Calculated properties

Sr4Zn3Ge (space group Pmm2) | r2SCAN | formation energy: -0.3 eV per atom
Hg4TeSeS2 (space group I-42m) | r²SCAN+rVV10 | formation energy: -0.2 eV per atom
ZnInGaSe4 (space group I-4) | r²SCANh | formation energy: -0.8 eV per atom
Hf3TiO8 (space group Fmm2) | r2SCAN | formation energy: -3.6 eV per atom
Mg4HgS5 (space group Cmc21) | r²SCANh | formation energy: -1.4 eV per atom
lithium nickel borate (LiNiBO3) (space group P-6) | r²SCAN+U | formation energy: -2.1 eV per atom
Ti3Ge2 (space group P4/mbm) | r2SCAN | formation energy: -0.7 eV per atom
Y2WO6 (space group P2/c) | r2SCAN | formation energy: -3.3 eV per atom [experimental value: formation enthalpy = -2929 kJ/mol]
Y3Pd4 (space group R-3), no spin | r2SCAN | formation energy: -0.9 eV per atom [experimental value: Y3Pd4 (R-3): formation enthalpy = -649.6 kJ/mol (powder, direct synthesis calorimetry at 1473 K)]
BaNi2P3 (space group Cmcm) | r2SCAN | formation energy: -0.8 eV per atom
Ag2MgMnO4 (space group P2/m) | r2SCAN | formation energy: -1.6 eV per atom
K2LiVO4 (space group C2/m) | r2SCAN | formation energy: -2.4 eV per atom
Pb3GeS4 (space group Pmn2_1) | r²SCAN+rVV10 | formation energy: -0.5 eV per atom
1T-germanium ditelluride (space group P-3m1) | r²SCAN+rVV10 | formation energy: 0.1 eV per atom
La2Fe2Te5 (space group Cmc21) | r2SCAN | formation energy: -1.0 eV per atom
stannite CZGeSe | HSE06 | formation energy: -0.5 eV per atom
In4As3P (space group P-43m) | r²SCAN+rVV10 | formation energy: -0.4 eV per atom
Ru8Os (space group I4/mmm) | r2SCAN | formation energy: 0.1 eV per atom
scandium disilicide (ScSi2) (space group Cmmm) | r2SCAN | formation energy: -0.5 eV per atom
AuInTe2 (space group Ibam) | r²SCAN+rVV10 | formation energy: -0.3 eV per atom
IrCu3 (space group Pm-3m) | r2SCAN | formation energy: 0.1 eV per atom
UHf4N6 (space group Cmcm) | r²SCAN+rVV10 | formation energy: -1.9 eV per atom
Ta2Pt3Se8 (space group Pbam) | r2SCAN | formation energy: -0.7 eV per atom
Y3HfN4 (space group Cmmm) | r2SCAN | formation energy: -2.0 eV per atom
L21 LaCu2In | r2SCAN | formation energy: -0.3 eV per atom
LaAg4Ga2 (space group Cmmm) | r2SCAN | formation energy: -0.3 eV per atom
Li2LaTa2O7 (space group I4/mmm) | r2SCAN | formation energy: -3.0 eV per atom
HgBeS2 (space group I-42d) | HSE06 | formation energy: -0.7 eV per atom
HfTaN (space group P3m1) | PBEsol | formation energy: -1.2 eV per atom
TiGaGe (space group Cmcm) | r²SCAN+rVV10 | formation energy: -0.5 eV per atom
Y2Fe3Al (space group R-3m) | r2SCAN | formation energy: -0.1 eV per atom
CaAl2SnAs4 (space group I-42m) | r²SCAN+rVV10 | formation energy: -0.5 eV per atom